Computed values

compound, symmetry, system, method, remark, result, expt.
Bi2Mg2Ca, No. 164, -, PBEsol, -, mean atomic volume 29 Å3/atom, "volume 29.57 Å³/atom (173 K, diffraction)"
AgRbH2I4, No. 23, -, PBEsol, without LO-TO splitting, ω_max(Γ) 858 cm-1, -
SnPb3Te4, No. 12, -, PET-MAD-S 1.6 (machine-learned potential), -, K0 39 GPa, -
KSbF6, R-3, -, PBEsol, -, Hill shear modulus 6.36 GPa; Hill-averaged Young's modulus 16.48 GPa; elastic stiffness coefficient c11 23.94 GPa; elastic stiffness coefficient c12 11.39 GPa; elastic stiffness coefficient c13 6.63 GPa, -
Cr3Ta4, No. 191, under uniaxial strain of +3.6% in the [0001] direction, PET-OMat-S (machine-learned potential), without LO-TO splitting, ω_max(Γ) 319 cm-1, -
WPtSrO6, No. 149, -, PBEsol, -, elastic Debye temperature θD 316.4 K, -
B3As2Sb, I-4m2, "+2% biaxial strain in the (001) plane, other dimensions held", evGW0@r²SCAN, -, computed electronic band gap 1.4 eV, -
Ni3Pd3In2Sn4, Imm2, -, HSE06, -, mean atomic volume 19 Å3/atom, -
Be2Zn3S4Te, R3m, -, PET-OMAD-S (machine-learned potential), -, formation energy -0.7 eV/atom, -
ThK2Br6, No. 162, under uniaxial strain of +1% in the [11-20] direction, HSE06+D3(BJ), "doubtful: the k-points may have missed a band edge, or a crossing of bands", computed electronic band gap 5.6 eV, -
KNa2TlBr3Cl, Pm, -, r²SCAN, -, average electron effective mass 0.72 m0, -
L12 AgPt3, -, under biaxial strain of +2.4% in the (001) plane, vdW-DF3-opt2, -, mean atomic volume 16 Å3/atom, unstrained AgPt3 (Pm-3m): volume 14.83 Å³/atom (diffraction)
SnCu2BeSeS3, No. 1, -, HSE06, -, formation energy -0.6 eV/atom, -
VSi2, Fddd, -1% biaxial strain in the (100) plane, AM05, -, computed electronic band gap 0.0 eV, "unstrained VSi2 (P6222): band gap 0 eV (a metal, no gap)"
NbIrGe, P-6m2, -, PBEsol, without LO-TO splitting, ω_max(Γ) 260 cm-1, -
BiTl3Te4, No. 139, -, PET-MAD-S 1.6 (machine-learned potential), -, formation energy -0.3 eV/atom, -